First-principles data

At the MACE-MPA-0 (machine-learned potential) level, a germanium-on-phosphorus substitution in Al4P3N in P-43m (1 in 12) shows a substitution energy E_sub of 1.81 eV.
According to DFT (PBE), face-centered cubic metallic silver has a volume per atom of 17.8 Å3/atom. Measurements on it find a volume of 17.05 Å³/atom (293 K, diffraction).
According to LAK, a neutral vacancy on the silver sublattice in AgNaSe in P4/nmm (24-atom cell) has a calculated widest band gap in the vicinity of the Fermi level of 1.246 eV and a calculated energy gap between occupied and unoccupied states of 0.000 eV.
At the SCAN level, a freestanding sheet of HfSSe shows an ionisation energy of 6.13 eV.
At the DFT (PBEsol) level, a (10-10) film of ZrN (about 8 Å thick) shows an a-axis length of 3.169 angstrom, a b-axis lattice constant of 5.649 angstrom, a ⟨d_NN⟩ of 2.231 angstrom and a separation of the outermost nuclei along the surface normal of 6.706 angstrom.
According to DFT (LDA), GaAlNAs in P3m1 (remark: doubtful: it includes the strain energy of another functional's geometry) has a formation energy from the elements of -0.56 eV per atom.
According to SevenNet-l3i5 (machine-learned potential), a neutral tellurium-on-selenium antisite (site 2 of 2) in ordered CdSe0.5Te0.5 in P2 (24-atom cell, from the pure elements) has a formation energy E_f of 0.34 eV.
At the DFT (PBEsol) level, CuAl2-type chromium diantimonide shows an a-axis length of 6.415 angstrom and a c-axis lattice parameter of 5.659 angstrom.
At the r2SCAN+D3(BJ) level, ordered WSe1.5S0.5 in Cm shows a volume per atom of 20.0 Å3/atom.
At the PET-OMat-S (machine-learned potential) level, a hafnium-on-scandium substitution in thortveitite (scandium pyrosilicate) (1 in 6) shows a substitution energy E_sub of 0.96 eV.
According to DFT (r2SCAN), the (110) surface of NaLuSSe in I41md (11.9 Å film) has an ionisation energy of 5.14 eV.
At the DFT (PBE) level, Cu3TaSe3S in R3m shows a total (electronic + ionic) dielectric constant of 6.9.
According to CHGNet 0.3.0 (machine-learned potential), full-Heusler GaZrCo2 in Fm-3m has a volume per atom of 14.0 Å3/atom.
At the DFT (PBEsol) level, TiHf2SiO8 in Pm (remark: doubtful: the cell and its end members may not have kept one structure) shows an excess enthalpy over a mechanical mixture of P21/m HfTiO4 and P21/m HfSiO4 of 49.78 meV atom⁻¹.
At the LAK level, a carbon-on-arsenic substitution (next to 2 Al, 2 Ga and 2 Sc) in Al2GaScAs4 in I4/mmm (1 in 16) (remark: doubtful: it includes the strain energy of another functional's geometry) shows a substitution energy E_sub of 1.07 eV.
According to MS2, a neutral vacancy on the platinum sublattice in NiAs-type SnPt (32-atom cell, Sn-rich) (remark: doubtful: it includes the strain energy of another functional's geometry) has a formation energy E_f of 0.53 eV.